With GGA-PBEsol, we obtain for LaTe2 [P21/c] a volume per atom of 31 Å³/atom. In experiments on LaTe2 (P4/nmm), the volume is 31.74 Å³/atom (diffraction).

Calculations on SmKSe2 [R-3m] (at 1 GPa) with GGA-PBEsol yield a volume per atom of 29 Å³/atom.

Calculations on Au2ScHgSi2 [P-6m2] with r²SCAN yield a volume per atom of 18 Å³/atom.

With PET-OMat-S (machine-learned potential), we obtain for SnAlCo2Fe8 [I4/mmm] a volume per atom of 12 Å³/atom.

Calculations on RhAgK2F6 [Fm-3m] with OFR2 yield a volume per atom of 16 Å³/atom.

With rev-vdW-DF2, we obtain for Re4S4Te3Se [R3m] (+0.5% biaxial strain in the (0001) plane) a volume per atom of 21 Å³/atom.

Calculations on PbSn3S3Se [Pmmm] with WC yield a volume per atom of 25 Å³/atom.

With GGA-PBEsol, we obtain for SnSi7 [R3m] (-1% biaxial strain in the (0001) plane) a volume per atom of 21 Å³/atom.

Calculations on LiBiS2 [R-3m] with SCAN+rVV10 yield a volume per atom of 28 Å³/atom.

Calculations on CsCl-type AlTi with AM05 yield a volume per atom of 16 Å³/atom.

With HSE, we obtain for AuMg3Zn2 [Amm2] a volume per atom of 18 Å³/atom.

With GGA-PBEsol, we obtain for CaBaSe2 [P4/mmm] a volume per atom of 31 Å³/atom.

With HSE, we obtain for V3CoIr2 [C2/m] a volume per atom of 13 Å³/atom.

With SevenNet-l3i5 (machine-learned potential), we obtain for Al3NiLa [I-4m2] a volume per atom of 19 Å³/atom.

With r²SCAN, we obtain for GaSr2BaO [P4/mmm] a volume per atom of 29 Å³/atom.

With GFN1-xTB (tight binding), we obtain for SnGe3 [R-3m] a volume per atom of 26 Å³/atom.